Calculated properties

Compound, Symmetry, Case, Functional, Remark, Result, lab value
AsHg₂I, R3m, -, LDA, -, volume per atom 32.0 Å³/atom, -
Al₁₂Hf₃Sc, P4mm, "Si incorporated on the Al sublattice (Si_Al) (site 7 of 8), 1 in every 24 substituted", PBE, doubtful, substitutional energy 0.27 eV, -
O₄RuTi, Cmmm, -, CHGNet 0.3.0 (machine-learned potential), -, volume per atom 11.0 Å³/atom, -
trigonal tellurium, -, -, PBEsol+D3(BJ), -, volume per atom 30.0 Å³/atom, volume = 33.94 Å³/atom (diffraction)
As₆Ga₅In, Cm, "(010) slab, t_film = 18.2 Å", PBE0@PBE, -, calculated Eg 1.97 eV, -
MoNbW, Fmm2, "(100) slab, t_film = 4.8 Å", PBE, -, work function 3.85 eV, -
SiGe, Pmma, -, PBEsol, -, unit-cell parameter a 3.927 Å; cell parameter along the b axis 3.936 Å; cell length c 5.548 Å, -
Ni₃Sn₄, C2/m, "(110) slab, t_film = 3.9 Å", PBE, -, work function 4.34 eV, -